[PET-MAD-S 1.6 (machine-learned potential)] orthorhombic CuPdSn8 in C222, #21: shear modulus (Hill average) = 14.77 GPa, Young's modulus (Hill average) = 40.63 GPa
[DFT-PBEsol] cubic AlB3P4 in P-43m, #215, +1% [111] uniaxial strain: theoretical smallest direct gap = 0.770 eV
[DFT-PBEsol] open-framework Si (Si24) in Cmcm: transverse speed of sound in a polycrystal = 4.638 km/s, elastic Debye temperature = 551.3 K [observed: Si (cubic, Fd-3m): transverse speed of sound 5.3 km/s; Si (diamond, Fd-3m): Debye temperature 658 K (below 4 K)]
[DFT-PBEsol] spinel LiO4Ti2: volume = 10.4 Å³ per atom [observed: volume 10.55 Å³/atom (diffraction)]
[revPBE] monoclinic Al2GeO7Si in Cm, #8 (remark: doubtful: it includes the strain energy of another functional's geometry): energy of formation = -2.27 eV per atom
[DFT-r2SCAN] cubic BPt3Sc in Pm-3m, #221: density = 14.04 g/cm³, mean distance to the nearest neighbour = 2.291 Å, lattice constant a = 4.232 Å, mean distance from the Pt site to its 2 nearest neighbours = 2.116 Å
[DFT-PBEsol] Zr5S8Se2 in P-3m1, on the lattice of Sn5S8Se2: hole mass (harmonic mean over directions) = 0.302 m_e
[r²SCAN+rVV10] rock-salt TaC in Fm-3m: volume = 11.1 Å³ per atom [observed: volume 11.04 Å³/atom (diffraction)]
[HSE06@PBE] tetragonal MoO6W in P4/nmm, #129, pressure: 2.5 GPa: theoretical smallest direct gap = 1.807 eV
[DFT-PBEsol] MnFe3 in P4/mmm, +3% biaxial strain in the (100) plane, other dimensions held: mean distance to the nearest neighbour = 2.452 Å, shortest distance from Mn to its first shell of neighbours = 2.447 Å, longest distance from Mn to its first shell of neighbours = 2.447 Å
[DFT-PBE] orthorhombic MgO2Zn in Pmmn, #59, +2.4% [001] uniaxial strain: volume = 10.0 Å³ per atom
[rev-vdW-DF2] rhombohedral CdI2 in R-3m, #166: elastic constant C33 = 20.41 GPa, elastic constant C44 = 5.39 GPa, Poisson's ratio (Hill average) = 0.280 [observed: CdI2 (CdI2 type, P-3m1): Poisson's ratio 0.305 (298 K, Hill average of single-crystal elastic constants, Brillouin scattering)]
[PBE+D3(BJ)] trigonal SSeTi in P-3m1, #164, in the unit cell of HfSSe: bulk modulus = 13 GPa
[PET-OMat-S (machine-learned potential)] shandite Ni3Pb2S2, ε_biax = -1% in the (0001) plane: volume = 18.0 Å³ per atom [observed: unstrained Ni3Pb2S2 (R-3m): volume 17.51 Å³/atom (diffraction)]
[DFT-PBEsol] FeNiP in P-62m: volume = 10.6 Å³ per atom
[DFT-PBE] monoclinic GeHfO8Zr2 in Cm, #8: mean distance from the Zr site to its 6 nearest neighbours = 2.100 Å